V₄Ni₄B₂Si₅ [I4/mmm]
functional: DFT-PBE
ΔE_f: -0.34 eV/atom

TaNbN₂ [P321], -0.75% uniaxial strain along [1-100]
functional: DFT-PBEsol
density of states within about 0.4 eV of the Fermi energy: 0.121 states/eV per atom
ΔE vs. the undeformed cell: 0.905 meV/atom
longitudinal stress in uniaxial tension (+) or compression (−): -3.277 GPa

MgZnO₂ [P-4m2], +1% biaxial strain in the (001) plane, other dimensions held
functional: PET-MAD-S 1.6 (machine-learned potential)
remark: without LO-TO splitting
top zone-centre optical mode: 527 cm-1

CaHCl [P6₃/mmc]
functional: DFT-PBE
cell volume per atom: 17.6 Å3/atom
observed: CaHCl (P4/nmm): volume = 16.96 Å³/atom (diffraction)

SbScSe2Te [R3m]
functional: PBE+D3(BJ)
cell volume per atom: 26.2 Å3/atom

KSn2AsBr2 [P-6m2]
functional: DFT-PBE
stiffness matrix element C44: 15.25 GPa
polycrystalline Poisson's ratio ν (Hill average): 0.307
longitudinal sound speed in the polycrystalline material: 3.150 km s⁻¹
shear sound speed (polycrystalline): 1.661 km s⁻¹
Debye temperature derived from elastic moduli: 173.8 K

K₂CaC₂O₆ [R-3m], +3% biaxial strain in the (0001) plane, other dimensions held
functional: mBJ
remark: doubtful
harmonic mean of the directional hole effective masses: 3.485 m₀

rocksalt TiN, +3% biaxial strain in the (110) plane
functional: MEAM (force field)
ΔE vs. the undeformed cell: 32.38 meV/atom
mean biaxial stress (tension positive): 17.17 GPa